{"compound": "PbCaHf₂O₆", "space_group": "P4/mmm", "method": "DFT-LDA", "V/N [Å³ per atom]": 13.4}
{"compound": "PdNiGe₂", "space_group": "Pmn2₁", "system": "uniaxial [100] strain of -0.5%", "method": "GGA-PBEsol", "V/N [Å³ per atom]": 14.5}
{"compound": "ordered W₀.₅Mo₀.₅Ge₀.₅Si₁.₅", "space_group": "Cm", "method": "GGA-PBEsol", "V/N [Å³ per atom]": 13.7}
{"compound": "ZrHfGeN", "space_group": "R3m", "system": "-1.5% uniaxial strain along [0001]", "method": "PET-OMat-S (machine-learned potential)", "V/N [Å³ per atom]": 15.8}
{"compound": "Fe₄C", "space_group": "Pm3̄m", "method": "r²SCAN", "remark": "doubtful", "V/N [Å³ per atom]": 11.1}
{"compound": "alpha-quartz silica", "space_group": "P3₂21", "method": "MACE-MPA-0 (machine-learned potential)", "V/N [Å³ per atom]": 13.4, "measured": "volume 12.55 Å³/atom (diffraction)"}
{"compound": "ordered MgGa₀.₅In₁.₅O₄", "space_group": "R3̄m", "method": "GGA-PBEsol", "V/N [Å³ per atom]": 12.2}
{"compound": "Al3B5N8", "space_group": "Pmm2", "method": "DFT-LDA", "V/N [Å³ per atom]": 9.7}
{"compound": "macedonite (lead titanate)", "method": "GGA-PBE", "remark": "doubtful: it relaxed to a cell whose proportions differ from the given one's by over 8%", "V/N [Å³ per atom]": 14.1, "measured": "volume 12.63 Å³/atom (diffraction)"}
{"compound": "Sr₂HfSnO₆", "space_group": "I4/m", "method": "PBE+U", "V/N [Å³ per atom]": 14.0}
{"compound": "TaSi₃C₄", "space_group": "P3m1", "method": "GGA-PBE", "V/N [Å³ per atom]": 11.4}
{"compound": "ordered FeSn₀.₅Ge₀.₅", "space_group": "P6̄m2", "method": "GGA-PBEsol", "V/N [Å³ per atom]": 15.6}